Calculated properties

Q: What does PBEsol give for scheelite-type WPbO₄?
A: The density is 8.500 g/cm³, the mean distance to the nearest neighbour is 1.932 Å, the lattice constant a is 5.464 Å, the lattice constant c is 11.91 Å and the mean distance from the Pb site to its 8 nearest neighbours is 2.605 Å.
When it is measured, the density is 8.24 g/cm³ and a = 5.47, c = 12.063 Å (290 K, diffraction).

Q: What does r2SCAN give for ZnFe₂Ti (P4/mmm, no. 123) (remark: doubtful)?
A: The density is 7.092 g/cm³, the mean distance to the nearest neighbour is 2.572 Å, the lattice constant a is 3.112 Å, the lattice constant c is 5.438 Å and the mean distance from the Zn site to its 14 nearest neighbours is 2.739 Å.

Q: What does Stillinger-Weber (force field) give for Hg₆S₄SeTe (P3m1, no. 156)?
A: The volume is 27 Å³/atom.

Task: estimate the AM05 result for HgPb₃Te₄ (R-3m, no. 166) (remark: doubtful: the gap is so narrow that the bands may be crossed or inverted).
Answer: computed band gap 0.1 eV

Q: What does LDA give for VMo2PtSe8 (P2/m)?
A: The net magnetic moment is 0.1 μB/atom.

Task: estimate the PBEsol result for CrIrTlO₆ (P312, no. 149) (remark: doubtful).
Answer: formation energy -1.1 eV/atom

Task: estimate the CHGNet 0.3.0 (machine-learned potential) result for KSmO2 (R-3m) (+2.25% uniaxial strain along [11-20]).
Answer: volume 18 Å³/atom

Task: estimate the HSE06 result for UPd2Sn3 (P6/mmm) (remark: not the ground state).
Answer: density of states within about 0.2 eV of the Fermi level 0.611 states/eV per atom, spin polarisation near the Fermi level 52.62 % and largest spin moment on one atom 2.732 μB

Q: What does r2SCAN give for famatinite Cu₃SbS₄ (I-42m, no. 121) (uniaxial [001] strain of -0.5%)?
A: The mean transverse strain is 0.200 %.

Task: estimate the DD-RSH-CAM result for Al₂Mg₂Se₅ (P-3m1, no. 164).
Answer: computed band gap 2.6 eV

Task: estimate the LDA result for AgAlO2 (P63/mmc) (-1.2% biaxial strain in the (11-20) plane).
Answer: volume 10 Å³/atom
Experimentally, unstrained AgAlO2 (P63/mmc) has a volume of 11.09 Å³/atom (diffraction).

Task: estimate the vdW-DF-cx result for SnPb₃Se₄ (C2/m, no. 12) (pressurized to 2 GPa) (remark: doubtful: the gap is so narrow that the bands may be crossed or inverted).
Answer: computed smallest direct gap 0.096 eV

Task: estimate the GAM result for Ge4SiC (P3m1) (at 10 GPa).
Answer: density of states within about 0.2 eV of the Fermi level 0.132 states/eV per atom

Q: What does r2SCAN give for AuPdTi (I4mm, no. 107) (uniaxial [110] strain of -1%)?
A: The volume is 16 Å³/atom.

Q: What does HSE06 give for UYO₄ (P4/mmm, no. 123) ((001) in-plane biaxial strain of +1.6%)?
A: The largest spin moment on one atom is 0.998 μB.

Q: What does r2SCAN give for Sn3Si3C4Ge2 (Cm) (+0.8% biaxial strain in the (001) plane)?
A: The longest distance from C to its first shell of neighbours is 2.387 Å and the strain normal to the (001) plane is -0.292 %.

Q: What does mBJ give for Ir₅Ta₄Sb₅ (I-4, no. 82)?
A: The mean electron effective mass is 0.58 m_e.

Task: estimate the RPA@r2SCAN result for GaNi₂Ti (P4/mmm, no. 123).
Answer: formation energy -0.4 eV/atom
When GaNi2Ti (Fm-3m) is measured, the formation enthalpy is -170 kJ/mol, or -0.4405 eV/atom (298 K, direct reaction calorimetry).

Q: What does SevenNet-l3i5 (machine-learned potential) give for Nb₃Ti₃Ge₄ (Amm2, no. 38) ((001) in-plane biaxial strain of +2%)?
A: The energy relative to the unstrained cell is 9.204 meV/atom and the mean in-plane stress, positive in tension is 4.333 GPa.

Q: What does r2SCAN give for Al₆AgCoRu₂ (Amm2, no. 38) (pressurized to 20 GPa)?
A: The longest distance from Ag to its first shell of neighbours is 3.010 Å and the change in volume is -9.339 %.

Q: What does OFR2 give for TiCl2 (Fmm2) (+0.5% biaxial strain in the (010) plane) (remark: doubtful)?
A: The mean electron effective mass is 1.19 m_e.

Q: What does PET-OMAD-S (machine-learned potential) give for PdZrSc₂ (P4/mmm, no. 123) ((001)-plane biaxial strain: +1%, cell clamped out of plane)?
A: The energy relative to the unstrained cell is 2.298 meV/atom and the mean in-plane stress, positive in tension is 1.811 GPa.

Q: What does rev-vdW-DF2 give for Pt₂TiS₃Se₃ (R3, no. 146)?
A: The volume is 21 Å³/atom.

Q: What does r2SCAN give for AlScZnSe₂Te₂ (C2, no. 5)?
A: The hole mass (harmonic mean over directions) is 0.678 m_e.